compound & space group & case & expt. & functional & remark & result \\
\hline
ordered In₀.₂Ga₀.₈P₀.₂As₀.₈ & R3m & at 6 GPa & - & HSE06 & - & cell length a 3.946 Å; unit-cell edge length c 48.63 Å; crystallographic density Dx 5.502 g/cc; mean nearest-neighbour distance 2.394 Å; shortest bond length from Ga to its first coordination sphere 2.322 Å; largest Ga–ligand distance in the first coordination shell 2.413 Å \\
ordered Zr₀.₅Ti₀.₅SeTe & P3m1 & at 1.5 GPa & - & r2SCAN+D3(BJ) & - & cell length a 3.739 Å; unit-cell edge length c 12.54 Å; crystallographic density Dx 6.042 g/cc; mean nearest-neighbour distance 2.677 Å; shortest bond length from Ti to its first coordination sphere 2.544 Å; largest Ti–ligand distance in the first coordination shell 2.790 Å \\
Ca2BiNbO6 & C2/m & -2% uniaxial strain along [010] & - & HSE06 & - & cell length a 9.895 Å; b-axis lattice constant 5.733 Å; unit-cell edge length c 5.794 Å; crystallographic density Dx 5.780 g/cc; mean nearest-neighbour distance 2.086 Å; shortest bond length from Ca to its first coordination sphere 2.346 Å \\
Fe₃PtNi₂ & Cmmm & - & - & PBEsol & - & cell length a 3.605 Å; b-axis lattice constant 10.70 Å; unit-cell edge length c 3.633 Å; crystallographic density Dx 11.37 g/cc; mean nearest-neighbour distance 2.496 Å; shortest bond length from Fe to its first coordination sphere 2.457 Å \\
ordered Mg₀.₄Hg₀.₆Te & I4̄m2 & +1.6% equibiaxial strain in (001) & - & HSE06 & - & cell length a 4.701 Å; unit-cell edge length c 31.71 Å; crystallographic density Dx 6.107 g/cc; mean nearest-neighbour distance 2.825 Å; shortest bond length from Te to its first coordination sphere 2.807 Å; largest Te–ligand distance in the first coordination shell 2.857 Å \\
Ga3BP2Sb2 & Cm & - & - & r2SCAN & - & cell length a 6.815 Å; b-axis lattice constant 3.935 Å; unit-cell edge length c 13.19 Å; crystallographic density Dx 5.008 g/cc; mean nearest-neighbour distance 2.291 Å; lattice parameter β (conventional cell) 99.91 degrees \\
VFe₂C & Pna2₁ & -0.75% uniaxial strain parallel to [100] & - & PBEsol & - & cell length a 4.974 Å; b-axis lattice constant 4.474 Å; unit-cell edge length c 6.642 Å; crystallographic density Dx 7.849 g/cc; mean nearest-neighbour distance 1.974 Å; shortest bond length from C to its first coordination sphere 1.923 Å \\
ordered Cd₀.₅Zn₀.₅Se₀.₇₅Te₀.₂₅ & C2 & +1% equibiaxial strain in (001) & - & HSE06 & - & cell length a 13.48 Å; b-axis lattice constant 6.105 Å; unit-cell edge length c 5.992 Å; crystallographic density Dx 5.420 g/cc; mean nearest-neighbour distance 2.554 Å; shortest bond length from Zn to its first coordination sphere 2.492 Å \\
HfMnAu₆ & C2/m & +1.2% uniaxial strain parallel to [010] & - & PBEsol & - & cell length a 8.900 Å; b-axis lattice constant 4.189 Å; unit-cell edge length c 8.277 Å; crystallographic density Dx 17.25 g/cc; mean nearest-neighbour distance 2.828 Å; shortest bond length from Hf to its first coordination sphere 2.871 Å \\
TaNb₂MoAs₄ & Pmm2 & - & - & r2SCAN & - & cell length a 3.403 Å; b-axis lattice constant 3.419 Å; unit-cell edge length c 11.81 Å; crystallographic density Dx 9.212 g/cc; mean nearest-neighbour distance 2.600 Å \\
WPd₃Cu₂ & P4/mmm & -2% equibiaxial strain in (001) & - & r2SCAN & - & cell length a 2.719 Å; unit-cell edge length c 11.11 Å; crystallographic density Dx 12.74 g/cc; mean nearest-neighbour distance 2.642 Å; shortest bond length from Pd to its first coordination sphere 2.607 Å; largest Pd–ligand distance in the first coordination shell 2.747 Å \\
NpOSe & P4/nmm & - & a = 3.873, c = 6.924 Å (100 K, diffraction) & PBEsol & - & cell length a 3.812 Å; unit-cell edge length c 6.876 Å; crystallographic density Dx 11.04 g/cc; mean nearest-neighbour distance 2.519 Å; shortest bond length from Se to its first coordination sphere 2.994 Å; largest Se–ligand distance in the first coordination shell 3.218 Å \\
FeGa₂Al₆ & P6̄2m & FM configuration & - & PBEsol & - & cell length a 6.999 Å; unit-cell edge length c 3.263 Å; crystallographic density Dx 4.285 g/cc; mean nearest-neighbour distance 2.512 Å \\
In₃Ga₄Sb₃As₄ & R3m & - & - & r2SCAN & - & cell length a 4.284 Å; unit-cell edge length c 73.68 Å; crystallographic density Dx 5.481 g/cc; mean nearest-neighbour distance 2.568 Å; shortest bond length from In to its first coordination sphere 2.629 Å; largest In–ligand distance in the first coordination shell 2.844 Å \\
Cr₇Ge & Pm3̄ & +1% equibiaxial strain in (111) & - & r2SCAN & - & cell length a 4.549 Å; crystallographic density Dx 7.702 g/cc; largest Cr–ligand distance in the first coordination shell 2.801 Å; lattice strain perpendicular to the (111) planes -1.044 % \\
Ca₃Hf₂Se₇ & I4/mmm & - & - & r2SCAN & - & cell length a 5.147 Å; unit-cell edge length c 24.82 Å; crystallographic density Dx 5.203 g/cc; mean nearest-neighbour distance 2.696 Å \\
Pb4GaTaO8 & Cmmm & at 2 GPa & - & r2SCAN & - & cell length a 5.547 Å; b-axis lattice constant 12.90 Å; unit-cell edge length c 5.541 Å; crystallographic density Dx 10.11 g/cc; mean nearest-neighbour distance 2.125 Å; shortest bond length from Pb to its first coordination sphere 2.403 Å \\
Hf₂NbSe₃Te₃ & P3m1 & -1% equibiaxial strain in (0001) & - & r2SCAN+rVV10 & - & cell length a 3.718 Å; unit-cell edge length c 19.75 Å; crystallographic density Dx 7.512 g/cc; mean nearest-neighbour distance 2.732 Å; shortest bond length from Se to its first coordination sphere 2.627 Å; largest Se–ligand distance in the first coordination shell 2.661 Å \\
TiNbMo5 & Fmm2 & +1% uniaxial strain along [010] & - & r2SCAN & - & cell length a 3.164 Å; b-axis lattice constant 4.566 Å; unit-cell edge length c 31.29 Å; crystallographic density Dx 9.116 g/cc; mean nearest-neighbour distance 2.708 Å; shortest bond length from Ti to its first coordination sphere 2.718 Å \\
Zr2WSi2 & P4/mbm & +2.4% biaxial strain in the (001) plane & - & r2SCAN & - & cell length a 6.858 Å; unit-cell edge length c 3.718 Å; crystallographic density Dx 8.023 g/cc; mean nearest-neighbour distance 2.597 Å; shortest bond length from Si to its first coordination sphere 2.468 Å; largest Si–ligand distance in the first coordination shell 2.802 Å \\
TiCo₅Al₄ & P4/mmm & +3% uniaxial strain parallel to [110] & - & PBEsol & - & cell length a 2.916 Å; unit-cell edge length c 13.93 Å; crystallographic density Dx 6.317 g/cc; mean nearest-neighbour distance 2.452 Å; shortest bond length from Al to its first coordination sphere 2.442 Å; largest Al–ligand distance in the first coordination shell 2.916 Å \\
Mg6SnAl & P4/mmm & - & - & r2SCAN & - & cell length a 4.407 Å; unit-cell edge length c 8.776 Å; crystallographic density Dx 2.841 g/cc; mean nearest-neighbour distance 3.074 Å; shortest bond length from Mg to its first coordination sphere 3.060 Å; largest Mg–ligand distance in the first coordination shell 3.159 Å \\
CdAl₄Sb₄S & R3m & - & - & HSE06 & - & cell length a 4.338 Å; unit-cell edge length c 52.72 Å; crystallographic density Dx 4.288 g/cc; mean nearest-neighbour distance 2.583 Å \\
Sc₄SiSe₂S & Fmmm & - & - & r2SCAN & - & cell length a 7.629 Å; b-axis lattice constant 7.636 Å; unit-cell edge length c 10.86 Å; crystallographic density Dx 4.177 g/cc; mean nearest-neighbour distance 2.676 Å \\
Ni2AuIn & P4/mmm & - & - & r2SCAN & - & cell length a 4.009 Å; unit-cell edge length c 3.585 Å; crystallographic density Dx 12.37 g/cc; mean nearest-neighbour distance 2.689 Å; shortest bond length from In to its first coordination sphere 2.689 Å; largest In–ligand distance in the first coordination shell 2.835 Å \\
GaH₃ & R3̄c & at 10 GPa & - & r2SCAN & - & cell length a 4.164 Å; unit-cell edge length c 11.47 Å; crystallographic density Dx 4.210 g/cc; mean nearest-neighbour distance 1.699 Å \\
CFN & Imm2 & at 1 GPa & - & r2SCAN+D3(BJ) & doubtful & cell length a 3.668 Å; b-axis lattice constant 4.498 Å \\
NbVF₆ & I4/mmm & +1% equibiaxial strain in (110) & - & PBEsol & - & cell length a 5.671 Å; unit-cell edge length c 8.008 Å; crystallographic density Dx 3.325 g/cc; mean nearest-neighbour distance 1.996 Å; shortest bond length from Nb to its first coordination sphere 1.990 Å; largest Nb–ligand distance in the first coordination shell 2.010 Å \\
Ni₂AuCu₆Sn₃ & Imm2 & at 20 GPa & - & r2SCAN & - & cell length a 3.743 Å; b-axis lattice constant 3.743 Å; unit-cell edge length c 21.84 Å; crystallographic density Dx 11.42 g/cc; mean nearest-neighbour distance 2.572 Å; mean distance d_avg of the 12 nearest atoms from the Au site 2.678 Å \\
ordered MgGe₀.₅Sn₁.₅O₃ & Cm & - & - & HSE06 & - & cell length a 15.85 Å; b-axis lattice constant 5.326 Å; unit-cell edge length c 5.256 Å; crystallographic density Dx 4.563 g/cc; mean nearest-neighbour distance 2.064 Å; lattice parameter β (conventional cell) 109.9 degrees \\
LaCo2 & Fd-3m & no spin & LaCo2 (Fd-3m): a = 7.449 Å & PBEsol & - & cell length a 7.129 Å; crystallographic density Dx 9.415 g/cc; mean nearest-neighbour distance 2.666 Å \\
HfSnPtSe6 & R3 & at 4 GPa & - & HSE06+D3 & - & cell length a 6.352 Å; unit-cell edge length c 17.24 Å; crystallographic density Dx 7.987 g/cc; mean nearest-neighbour distance 2.538 Å; shortest bond length from Pt to its first coordination sphere 2.504 Å; largest Pt–ligand distance in the first coordination shell 2.507 Å \\